PrFeSi2 (Cmcm): calculated and measured properties

Volume
- calculated, PBEsol: 16.38 Å³/atom
- calculated, PBE: 17.68 Å³/atom
- calculated, PET-OMat-S (machine-learned potential): 17.6 Å³/atom
- calculated, r2SCAN: 18.06 Å³/atom
- lab: 17.55 Å³/atom (diffraction)